Simulation summary

## SrSb2O4 (space group No. 12)
DFT (r2SCAN) results
remark: doubtful: it includes the strain energy of another functional's geometry
ΔH_f: -2.07 eV/atom

## Rb3TaSe2Po2 (space group No. 42)
DFT (PBEsol) results
calculated E_g: 1.42 eV

## Ra3Sr2CaSe3Te3 (space group Cm)
DFT (PBEsol) results
largest normal-mode wavenumber at the simulation cell's Brillouin-zone center: 158.6 1/cm
mixing energy relative to RaSrSeTe and RaCaSeTe in the R3m structure: 3.462 meV/atom
hole effective mass (harmonic mean over directions): 0.409 m₀

## AgCu5 (space group P4/mmm)
DFT-LDA results
ΔH_f: 0.05 eV/atom

## Li2CrOBr5 (space group Cm)
DFT (r2SCAN) results
cell volume per atom: 27.3 Å^3/atom

## AgGa2AsTe2 (space group No. 119)
DFT (PBEsol) results
shear modulus (VRH average): 20.91 GPa
aggregate Young's modulus Y (VRH): 55.58 GPa
second-order elastic constant C11: 84.91 GPa
second-order elastic constant C12: 30.63 GPa
second-order elastic constant C13: 44.53 GPa
second-order elastic constant C33: 79.44 GPa

## CaMnRhP2 (space group I-4m2)
DFT (r2SCAN) results
length of lattice vector a: 3.954 angstrom
c: 9.855 angstrom
mass per unit volume: 5.601 g/cm3
average nearest-neighbor distance: 2.445 angstrom
mean separation ⟨d⟩ between phosphorus and its 5 closest neighbors: 2.355 angstrom

## CuAgB2S4 (space group I-4)
PET-MAD-S 1.6+D3(BJ) (machine-learned potential) results
Debye temperature derived from elastic moduli: 430.1 K

## In3AlPN3 (space group No. 156)
DFT (r2SCAN) results
lowest zone-centre optic mode frequency (negative when imaginary): 58.57 1/cm

## V2Pd (space group No. 129), at 6 GPa
DFT (r2SCAN) results
electronic DOS in a window of about ±0.2 eV centered on the Fermi energy: 0.838 states/eV per atom

## ScCo3B2 (space group No. 191)
revTPSS results
cell volume per atom: 10.0 Å^3/atom
expt.: volume 10.23 Å³/atom (diffraction)

## Na2BeGeSe3S (space group P1), -0.75% biaxial strain in the (001) plane
DFT (r2SCAN) results
E(ε) − E(0): 0.887 meV/atom
half-trace of the in-plane stress tensor (compression negative): -0.606 GPa

## Zr2WIn (space group No. 123)
DFT (PBEsol) results
mass per unit volume: 10.04 g/cm3
average nearest-neighbor distance: 2.916 angstrom
length of lattice vector a: 3.444 angstrom
c: 6.708 angstrom
average of the 9 shortest interatomic distances from the Zr site: 2.969 angstrom

## InGa4As5 (space group No. 160)
DFT (r2SCAN) results
ΔH_f: -0.42 eV/atom

## MgCd2S3 (space group P-3m1), +4.5% biaxial strain in the (0001) plane
AM05 results
cell volume per atom: 20.1 Å^3/atom

## In2Ga2N3Sb (space group Amm2)
DFT (PBEsol) results
remark: without LO-TO splitting
highest phonon wavenumber at q = 0 (without LO–TO splitting): 519 1/cm